Simulation summary

According to r²SCAN+rVV10, Ni₂AuIn₂ (P4/mbm) has an average volume per atom of 15.7 Å^3/atom.

According to HSE06, Hg substituting for Zn (site 4 of 4) in Ir3Zn7 (P-1) (1 in 21) has a density of states within about 0.4 eV of the Fermi energy of 0.211 states/eV per atom.

According to HSEsol, Cs4SrCaMg2Bi4 (I-42m) has a directionally averaged hole effective mass (harmonic mean) of 0.704 mₑ.

According to r²SCAN-L, Ru₄NiPt₃Al₈ (I4/mmm) has a density of states within about 0.4 eV of the Fermi energy of 0.215 states/eV per atom.

According to r²SCAN, W₄AlSe₈ (F-43m) has an average volume per atom of 20.6 Å^3/atom.

At the r²SCAN+rVV10 level, Zr₂Si (dizirconium silicide) (I4/mmm) shows an average volume per atom of 19.4 Å^3/atom. When Zr2Si (I4/mcm) is measured, the volume is 19.29 Å³/atom (diffraction).

At the r²SCAN level, the (001) surface of MgScPt (Pnma) (4.1 Å film) shows an average nearest-neighbour interatomic distance of 2.615 Å, a slab thickness d between the centres of the outermost atoms of 2.784 Å and a minimum nearest-neighbour distance of 2.604 Å.

According to LDA, Ga substituting for Si (site 6 of 9) in Si (P21/m) (1 in 36) (remark: doubtful: it includes the strain energy of another functional's geometry) has a substitutional energy of 0.76 eV.

According to r²SCAN+D3(BJ), Bi₂Sb₂S₃Se₃ (Pmc2₁) has a formation energy per atom of -0.39 eV/atom.

At the r²SCAN level, Sc₆ZnGeN₈ (P-42m) shows a calculated maximum gap around the Fermi energy of 2.193 eV and a calculated energy gap between occupied and unoccupied states of 2.193 eV.

At the HSE06+D3(BJ) level, a V_Se× center (site 4 of 6) in BiSb₅Se₆Te₃ (P1) (30-atom cell) shows a calculated maximum gap around the Fermi energy of 0.406 eV and a calculated energy gap between occupied and unoccupied states of 0.356 eV.

According to MS0, the (100) surface of ThAu₂Si₂ (I4/mmm) (8.6 Å film) has a density of states within about 0.2 eV of the Fermi energy of 0.463 states/eV per atom.

At the PET-OMAD-S (machine-learned potential) level, the (010) surface of K₂HgCl₄ (C2/m) (4.2 Å film) shows a surface formation energy of 0.09 J/m².

At the EAM (force field) level, beta′-TiCu₄ shows an average volume per atom of 12.9 Å^3/atom.

According to GGA-PBEsol, a Rh_Co center in inverse Heusler Mn₂CoGa (F-43m) (1 in 8) (remark: doubtful) has a substitutional energy of -0.32 eV.

According to HSE12s, the (100) surface of Ni₅Zn₂As (I4/mmm) (9.0 Å film) has a density of states within about 0.2 eV of the Fermi energy of 0.406 states/eV per atom.

According to HISS+SOC, the (001) surface of Li₃Ba₂NbN₄ (C2/c) (4.8 Å film) has a calculated band gap Eg of 2.22 eV.

According to GGA-PBEsol, the (110) surface of Pd₇Al₃ (C2/m) (11.6 Å film) has a workfunction of 4.72 eV.

According to r²SCAN, a neutral N vacancy (next to 1 Ga and 5 Sc) in Sc3GaN4 (C2/m) (32-atom cell, from the pure elements) has an E_f of 3.75 eV.

At the OFR2 level, Nb₄Co₄SiGe₃ (P-43m) shows a calculated band gap Eg of 1.14 eV.

According to GGA-PBEsol, the (100) surface of AgSbS2 (P4mm) (8.2 Å film) has a surface formation energy of 0.27 J/m².

At the vdW-DF2 level, the (111) surface of Ti₆In₂N (Fm-3m) (19.1 Å film) (remark: doubtful: it includes the strain energy of another functional's geometry) shows a surface formation energy of 1.42 J/m².

At the r²SCAN level, the (110) surface of Pt3Ag7 (Pmm2) (9.2 Å film) shows a surface formation energy of 1.09 J/m².

According to vdW-DF2, Zr₅NbB₃C₂ (C2/m) has a density of states within about 0.4 eV of the Fermi energy of 0.401 states/eV per atom.